First-principles data

Within r2SCAN+rVV10, MgCd3Te4 [P-43m] is found to have a formation energy of -0.64 eV/atom.
monoclinic MoWTi₁₀C₆ [Cm] (non-spin-polarized) was studied in r2SCAN, where its volume equals 12.9 Å³/atom.
Within r2SCAN, the (30-31) surface of CaAgGe [P-62m] is found to have a surface energy of 0.88 J/m2.
Within G0W0 with the Wannier-Mott model (from r2SCAN), perovskite calcium zirconium sulfide [Pnma] (remark: with the binding by the Wannier-Mott model) is found to have a theoretical optical gap by G0W0 and the Bethe-Salpeter equation of 2.26 eV and an energy of the lowest direct exciton by G0W0 and the Bethe-Salpeter equation of 2.26 eV.
Within RPBE, vysotskite (palladium sulfide) is found to have an adsorption energy of O by RPBE of 1.49 eV.
Within r2SCAN, Al8As7N [F-43m] is found to have a bulk modulus of 81 GPa.
Within PBEsol, monoclinic Nb₃CuO₈ [P2₁/c] is found to have a density of 5.71 g/cm³ and an energy above competing phases of 25 meV/atom.
Within r2SCAN+rVV10, orthorhombic Sn₈CoCd₇Cu₁₆Te₁₆S₁₆ [Fmm2] is found to have a volume of 24.8 Å³/atom.
orthorhombic InZnAsTe [Pca2₁] was studied in r2SCAN, where its magnetic moment equals 0.00 μB/atom.
monoclinic silver niobate [C2/m] was studied in HSE06, where its theoretical least direct gap equals 3.11 eV and its theoretical band gap with spin-orbit coupling equals 3.03 eV. Experiment gives AgNbO3 (Pbcm) an optical gap of 2.8 eV (roughly, at an unstated temperature, by optical absorption, on a polycrystal). Experiment gives AgNbO3 (phase not stated) a band gap of 2.86 eV.
The (105) surface of Sc3As2Se [Immm] was studied in r2SCAN+rVV10, where its surface energy equals 1.03 J/m2.
hexagonal AlRuSc [P6̄m2] was studied in r2SCAN, where its density equals 5.62 g/cm³, its energy above competing phases equals 193 meV/atom, its cohesive energy equals 5.14 eV/atom and its states at Fermi level equals 0.66 per eV per atom.
hexagonal Ti₃Zr₄(123̄3) [P6₃/m] was studied in r2SCAN, where its work function equals 3.42 eV.
rhombohedral Al₂AuPr(0001) [R3̄m] was studied in r2SCAN (remark: on (0001), C next to Pr, H to Au and Pr), where its energy of CH4's fragments side by side in r2SCAN equals 0.40 eV.
A neutral vacant oxygen site in monoclinic SnGa₄O₈ [C2/m] was studied in r2SCAN, where its change of the net moment by a vacancy equals 0.00 μB.
Hf3GaC [Cmcm] was studied in r2SCAN, where its shear modulus equals 110 GPa and its Young's modulus equals 267 GPa.
triclinic V₂SiO₅ [P1̄] was studied in HSE06, where its theoretical least direct gap equals 3.01 eV.
Copper at an interstitial site in tetragonal Hf₅Si₄ [P4₁2₁2] was studied in r2SCAN, where its binding energy of one added Cu atom equals -2.05 eV, its volume that one added Cu atom takes up equals 13.3 Å³ and its change of the cell's net moment with one Cu atom added equals 0.00 μB.
Within PBEsol, tetragonal Ga₂Pt₄Ca [P4₂/mnm] is found to have a magnetic moment of 0.00 μB/atom.
Within r2SCAN, sulfur at an interstitial site in cubic NiCo₇Si₁₆ [Fm3̄m] (remark: with one Co atom pushed out of its site, with the framework broken) is found to have a binding energy of one added S atom of -2.04 eV.
Within r2SCAN, hexagonal Laves phase zirconium dialuminide(101̄3) is found to have a surface energy of 1.83 J/m2.
Within HSE06, Li3VO4 [Pmn21] is found to have a theoretical least direct gap of 5.81 eV. In experiments on it, the optical gap is 3.87 eV (single crystal, UV-visible transmission edge).
Within r2SCAN, monoclinic Ti₆N₅ [C2/m] is found to have a theoretical band gap of 0.00 eV.
TbCuW2O8 [P-1] was studied in r2SCAN, where its volume equals 12.3 Å³/atom. In experiments on TbCuW2O8 (P-1), the volume is 12.75 Å³/atom (diffraction).
Within r2SCAN, the (0001) surface of Ba5Zn5In [P-6m2] (remark: on the Ba side of (0001), N next to Ba, H to Ba and In) is found to have a barrier to splitting adsorbed NH3 in r2SCAN of 0.74 eV, a barrier to splitting gaseous NH3 in r2SCAN of 0.16 eV, an energy of NH3's fragments side by side in r2SCAN of -1.23 eV and a transition-state energy for splitting NH3 in r2SCAN of 0.161 eV.
tetragonal Nb₂Ba₃O₇ [I4/mmm] was studied in r2SCAN, where its magnetic moment equals 0.00 μB/atom.
Within LDA, orthorhombic Fe₂Hf₃Si₃(010) [Cmcm] (non-spin-polarized) is found to have a surface energy of 2.07 J/m2.
monoclinic SrSiN₂ [P2₁/c] was studied in an optimally tuned hybrid with spin-orbit coupling, where its theoretical band gap equals 4.72 eV. Experimentally, it has a band gap of 4.2 eV (powder, diffuse reflectance).
Within r2SCAN+U+rVV10, rhombohedral manganese metastannate(112̄0) [R3c] (remark: a learned potential puts a cut that couldn't be used 0.30 J/m² lower) is found to have a semilocal electron affinity of 4.88 eV and a semilocal ionisation energy of 6.07 eV.
monoclinic zinc oxalate [P2₁/c] was studied in a hybrid's calculation of manganese's light (HSE06 ΔSCF on r2SCAN+U's structure, scaled to measurement), where its energy of Mn²⁺'s emission equals 1.462 eV.
orthorhombic lithium cadmium vanadate [Cmcm] was studied in r2SCAN+U, where its volume equals 12.3 Å³/atom.
Within r2SCAN, B20 CoSi [P213] is found to have a shear modulus of 132 GPa and a Young's modulus of 337 GPa.